crystal & symmetry & system & expt. & method & remark & result \\
\hline
rhombohedral ILaLiN & R3m, rhombohedral & at the lattice parameters of LiLaNBr & - & r²SCAN0 & - & calculated smallest direct gap 3.943 eV \\
BaAg2SiSeS3 & Cm & - & - & r²SCAN+D3(BJ) & - & energy of mixing from BaAg2SiSe4 and BaAg2SiS4 in the I-42m structure 3.891 meV/atom \\
rhombohedral Hg3Se7Zn4 & R3, rhombohedral & at the lattice parameters of Cd3Zn4Se7 & - & HSE06 & without LO-TO splitting & top optical phonon 211 cm-1 \\
Mg3ZnSi2O8 & Cm & - & - & PBEsol & doubtful: the cell and its end members may not have kept one structure & energy of mixing from Mg2SiO4 and Zn2SiO4 in the Cmc21 structure 1.612 meV/atom \\
trigonal GaInN3Sc & P3m1, trigonal & under 12 GPa pressure & - & SCAN0 & - & calculated smallest direct gap 4.306 eV \\
β-elemental tin & I41/amd, tetragonal & -2.4% strain applied along the [100] axis & - & HSE12s & - & lowest optical phonon at the zone centre (negative if imaginary) 49.87 cm⁻¹ \\
monoclinic Cu4Nb3O12Ta & C2, monoclinic & - & - & PBEsol & doubtful & mean electronic relative permittivity 6.109; long-wavelength refractive index (mean over directions) 2.471 \\
TaNi & P4/nmm & +0.75% biaxial strain in the (001) plane & - & HSE06 & - & lowest optical phonon at the zone centre (negative if imaginary) 144.4 cm⁻¹ \\
hexagonal Al3AuCuNiZr3 & P-6, hexagonal & - & - & PBEsol & doubtful & phonon-limited resistivity at 300 K 95.4 μΩ cm \\
cooperite (platinum monosulfide) & - & (110)-plane biaxial strain: -0.8% & - & PBEsol & - & energy relative to the unstrained cell 1.082 meV/atom; mean in-plane stress, positive in tension -1.137 GPa \\
cubic Co2NbTi & Fm-3m, cubic & - & - & HSE03 & - & elastic constant C44 98.14 GPa; largest spin moment on one atom 1.821 μB; Poisson's ratio (Hill average) 0.284; longitudinal speed of sound in a polycrystal 6.074 km/s; transverse speed of sound in a polycrystal 3.334 km/s; elastic Debye temperature 456.1 K \\
InAlN2 & R-3m & -0.8% biaxial strain in the (11-20) plane & - & PET-MAD-S 1.6+D3(BJ) (machine-learned potential) & - & volume 10.1 Å³/atom \\
B2 cobalt monoaluminide & - & - & - & MS-B86bl & - & density of states within about 0.2 eV of the Fermi level 0.415 states/eV per atom; mean Fermi velocity 2.907 10⁵ m/s \\
monoclinic CuNbO3 & C2/m, monoclinic & - & - & HSE06 & - & shortest distance from Nb to its first shell of neighbours 1.774 Å; longest distance from Nb to its first shell of neighbours 2.223 Å \\
tetragonal Mg5PdSn & P4/mmm, tetragonal & - & - & SG4 & - & bulk modulus 55 GPa \\
tetragonal AsFe2PSr & I4mm, tetragonal & - & - & r²SCAN-L & - & calculated band gap 0.00 eV \\
MoAu & P21/m & - & - & PBEsol & without LO-TO splitting & top optical phonon 259 cm-1 \\
orthorhombic AuPd5Ta4 & Cmmm, orthorhombic & - & - & PET-OMat-S (machine-learned potential) & - & energy of formation -0.29 eV/atom \\
monoclinic Ag3InSr2 & Cm, monoclinic & under 1 GPa pressure & - & HSEsol+SOC & - & density of states within about 0.2 eV of the Fermi level 0.474 states/eV per atom \\
rhombohedral Al2AsIn3N4 & R3m, rhombohedral & - & - & PBEsol & - & volume 15.6 Å³/atom \\
orthorhombic As3GaIn4P2 & Imm2, orthorhombic & - & - & vdW-DF-cx & - & calculated band gap 0.00 eV \\
cubic CHf3Si & Pm-3m, cubic & - & - & LDA & - & calculated band gap 0.00 eV \\
V8Pd & I4/mmm & - & - & MEAM (force field) & without LO-TO splitting & top optical phonon 264 cm-1 \\
orthorhombic Te4Ti3Zr3 & Amm2, orthorhombic & - & - & rVV10 & - & volume 24.6 Å³/atom \\
orthorhombic CoCuPt2 & Pmmm, orthorhombic & - & - & LDA & - & density of states within about 0.2 eV of the Fermi level 0.944 states/eV per atom; mean Fermi velocity 3.331 10⁵ m/s; spin polarisation near the Fermi level -49.85 %; largest spin moment on one atom 1.813 μB \\
AlN & P42/mnm & at 6 GPa & AlN (P63mc) at ambient pressure: band gap = 6.02 eV & LDA & - & calculated band gap 4.10 eV \\
orthorhombic Co2Mo & Immm, orthorhombic & - & - & BLYP & - & net moment 0.34 μB/atom \\
beta-digallium triselenide & - & (001)-plane biaxial strain: +1.6% & unstrained Ga2Se3 (Cc): volume = 24.56 Å³/atom (diffraction) & LDA & - & volume 24.5 Å³/atom \\
Cd3MnSe4 & R3m & - & - & r2SCAN & not the ground state & energy of formation -0.80 eV/atom \\
hexagonal BaCuIn & P-6m2, hexagonal & - & - & PBEsol & - & resistivity times mean free path, ρλ (mean over directions) 14.67 10⁻¹⁶ Ω m²; resistivity times mean free path, ρλ (in the basal plane) 15.89 10⁻¹⁶ Ω m²; resistivity times mean free path, ρλ (along c) 12.72 10⁻¹⁶ Ω m²; Poisson's ratio (Hill average) 0.364; longitudinal speed of sound in a polycrystal 2.938 km/s; transverse speed of sound in a polycrystal 1.359 km/s \\
tetragonal gallium(III) arsenide (GaAs) & P4/nmm, tetragonal & - & - & MS-PBEl & - & density of states within about 0.2 eV of the Fermi level 0.266 states/eV per atom; mean Fermi velocity 4.345 10⁵ m/s \\
VRu2Si & Fm-3m & - & - & r²SCAN-L & not the ground state & density of states within about 0.2 eV of the Fermi level 0.621 states/eV per atom; mean Fermi velocity 1.898 10⁵ m/s; spin polarisation near the Fermi level 97.22 %; largest spin moment on one atom 0.978 μB \\